{"formula": "MnPd5", "sg": "Cmmm", "xc": "HSE06", "calculated band gap [eV]": 0.0}
{"formula": "AuZn4", "sg": "I4/mmm", "xc": "HSE06", "density of states within about 0.2 eV of the Fermi level [states/eV per atom]": 0.205}
{"formula": "AgC2Cu2LiY4", "sg": "I4/mmm", "xc": "HSE06", "density of states within about 0.4 eV of the Fermi level [states/eV per atom]": 0.551, "shear modulus (Hill average) [GPa]": 39.14, "Young's modulus (Hill average) [GPa]": 101.7, "highest zone-centre vibration of the computed cell [cm⁻¹]": 638.2, "energy of mixing from Y2CuAgC and Y2CuLiC in the P4/mmm structure [meV/atom]": -5.383, "Poisson's ratio (Hill average)": 0.298}
{"formula": "NTaTi", "sg": "P4/nmm", "xc": "TPSS", "volume [Å³ per atom]": 13}
{"formula": "GeTi2", "sg": "I4/mcm", "xc": "r2SCAN", "resistivity times mean free path, ρλ (along c) [10⁻¹⁶ Ω m²]": 10.48, "energy relative to the P-62m structure [meV/atom]": 60.19}
{"formula": "RaSe3Sr2", "sg": "P-3m1", "xc": "PBEsol", "elastic constant C13 [GPa]": 30.40, "elastic constant C33 [GPa]": 68.43, "elastic constant C44 [GPa]": 34.34, "Poisson's ratio (Hill average)": 0.250, "longitudinal speed of sound in a polycrystal [km/s]": 3.732, "transverse speed of sound in a polycrystal [km/s]": 2.155}
{"formula": "BaI6Rb2Sr", "sg": "R3", "xc": "MACE-MPA-0 (machine-learned potential)", "shear modulus (Hill average) [GPa]": 3.87, "Young's modulus (Hill average) [GPa]": 10.61, "elastic constant C11 [GPa]": 20.18, "elastic constant C12 [GPa]": 12.17, "elastic constant C13 [GPa]": 11.83, "elastic constant C33 [GPa]": 14.64}
{"formula": "CuLaO3", "sg": "Ama2", "xc": "revPBE0", "calculated smallest direct gap [eV]": 3.441, "shear modulus (Hill average) [GPa]": 56.89, "Young's modulus (Hill average) [GPa]": 147.5, "Poisson's ratio (Hill average)": 0.296, "longitudinal speed of sound in a polycrystal [km/s]": 5.766, "transverse speed of sound in a polycrystal [km/s]": 3.101}
{"formula": "Ag2GeHgS3Te", "sg": "Cm", "xc": "optPBE-vdW", "lowest optical phonon at the zone centre (negative if imaginary) [cm⁻¹]": 13.78}
{"formula": "Ag2Ga2Se3Te", "sg": "C2", "xc": "HSE06", "lowest optical phonon at the zone centre (negative if imaginary) [cm⁻¹]": 30.66}
{"formula": "C40 tungsten disilicide", "case": "uniaxial strain ε = +1% along [1-100]", "xc": "PBEsol", "volume [Å³ per atom]": 13, "expt.": "unstrained WSi2 (I4/mmm): volume 13.48 Å³/atom (diffraction)"}
{"formula": "HfTi2N2", "sg": "Immm", "xc": "HSE06", "remark": "without LO-TO splitting", "highest zone-center phonon [cm⁻¹]": 627}